First-principles data

[r²SCAN] MoPt3Ni3 in P63/m, Co substituting for Ni, 1 in 12: unit-cell parameter a = 7.058 Å, length of lattice vector c = 4.319 Å, average distance from the dopant site to its 12 nearest neighbors = 2.638 Å, ΔV_atom/V_atom = 0.220 %
[r²SCAN] monoclinic Gd2GeO5 in P21/c, monoclinic, Ta_Ge, 1-in-4 replacement: net magnetic moment of the simulation cell (spin only) = 57 Bohr magnetons, maximum local spin moment = 6.948 Bohr magnetons
[r²SCAN] Heusler HfNi2Al in Fm-3m, neutral Al-on-Ni antisite, 32-atom cell: average outward displacement of the defect's nearest neighbors = 0.079 Å, maximum displacement of a host atom from its unrelaxed position = 0.092 Å
[HISS+SOC] orthorhombic MoTa2Ti in Immm, orthorhombic: theoretical band gap = 0.00 eV
[r²SCAN] tetragonal GaRh2CaSi in P4/nmm, tetragonal, Tl_Ga, 1-in-6 replacement: density of states N(E) averaged over approximately E_F ± 0.4 eV = 0.358 states/eV per atom
[r²SCAN] tetragonal Sn3In in I4/mmm, tetragonal, Cd_In, 1-in-9 replacement: density of states N(E) averaged over approximately E_F ± 0.4 eV = 0.503 states/eV per atom
[r²SCAN+SOC] NbWS3Se, neutral S-on-Se antisite in a sheet, 36-atom cell, from the pure elements (remark: doubtful: it includes the strain energy of another functional's geometry): formation energy E_f = -0.41 eV
[r²SCAN+rVV10] L12 GaFe3, In_Ga, 1-in-8 replacement: density of states N(E) averaged over approximately E_F ± 0.4 eV = 0.458 states/eV per atom, spin polarization near E_F = -44.11 %, net magnetic moment of the simulation cell (spin only) = 58.47 Bohr magnetons, maximum local spin moment = 2.619 Bohr magnetons
[PBEsol+U] tetragonal scheelite VBiO4, (101)-oriented surface, 9.3 Å thick film (remark: doubtful: it includes the strain energy of another functional's geometry): surface energy = 0.68 J/m²
[SCAN+rVV10] NaHF2 in Pnnm, (001) surface, 8.6 Å film: valence band maximum below the vacuum level = 8.43 eV
[r²SCAN] rhombohedral AgAu2Nb in R3m, rhombohedral, (11-20)-oriented surface, 5.8 Å thick film: density of states N(E) averaged over approximately E_F ± 0.2 eV = 0.770 states/eV per atom
[r²SCAN] orthorhombic Zn2MoHf2 in Cmmm, orthorhombic: density of states N(E) averaged over approximately E_F ± 0.4 eV = 0.700 states/eV per atom
[HSE06] monoclinic FeRu5Sc6 in C2/m, monoclinic: density of states N(E) averaged over approximately E_F ± 0.4 eV = 0.457 states/eV per atom, spin polarization near E_F = -10.08 %, maximum local spin moment = 3.164 Bohr magnetons
[HSE06] rhombohedral Lu2O3 in R-3c, rhombohedral, (0001)-oriented surface, 4.9 Å thick film: E_vac − E_CBM = 1.14 eV; vs experimental value: Lu2O3 (Ia-3): electron affinity 2 eV
[r²SCAN] rhombohedral InZnF6 in R-3, rhombohedral, (11-20)-oriented surface, 13.2 Å thick film: surface energy = 0.60 J/m²
[HSE06] trigonal Zn2Cd4Se5Te in P3m1, trigonal, Br_Se (site 2 of 5), 1-in-15 replacement (remark: doubtful): theoretical widest gap in the density of states around E_F = 0.344 eV
[HSE06] monoclinic Al5Ti in C2/m, monoclinic, (010)-oriented surface, 12.8 Å thick film: theoretical band gap = 0.00 eV
[PBEsol] orthorhombic Mo2WTa in Immm, orthorhombic, (010)-oriented surface, 11.2 Å thick film: density of states N(E) averaged over approximately E_F ± 0.2 eV = 0.726 states/eV per atom
[PBEsol] rhombohedral GeSi6C in R3m, rhombohedral, (11-20)-oriented surface, 3.7 Å thick film: surface energy = 0.96 J/m²
[r²SCAN] monoclinic HgAgRbSe2 in C2/m, monoclinic: unit-cell parameter a = 14.06 Å, lattice constant b = 4.424 Å, length of lattice vector c = 10.06 Å
[PBEsol] monoclinic Co2Mn3 in C2/c, monoclinic, (001)-oriented surface, 11.7 Å thick film (remark: doubtful): ⟨d_NN⟩ = 2.326 Å, film thickness (nucleus to nucleus) = 10.92 Å, shortest nearest-neighbor distance = 2.196 Å
[r²SCAN+SOC] tetragonal AuCs5Br4 in I4/mmm, tetragonal, (100)-oriented surface, 10.2 Å thick film (remark: doubtful: it includes the strain energy of another functional's geometry): surface energy = 0.19 J/m²
[rVV10] 2H-NbSe2, Cr_Nb, 1-in-8 replacement (remark: doubtful: the cells may be in different spin or electronic states, so their differences needn't come from the stated change): density of states N(E) averaged over approximately E_F ± 0.4 eV = 0.569 states/eV per atom, spin polarization near E_F = -19.95 %, net magnetic moment of the simulation cell (spin only) = 4.724 Bohr magnetons
[DD-RSH-CAM] Na2Te3Mo3O16 in C2, neutral O vacancy (site 1 of 8), 24-atom cell (remark: doubtful): theoretical widest gap in the density of states around E_F = 3.043 eV; vs experimental value: undoped Na2Te3Mo3O16 (C2): band gap 2.95 eV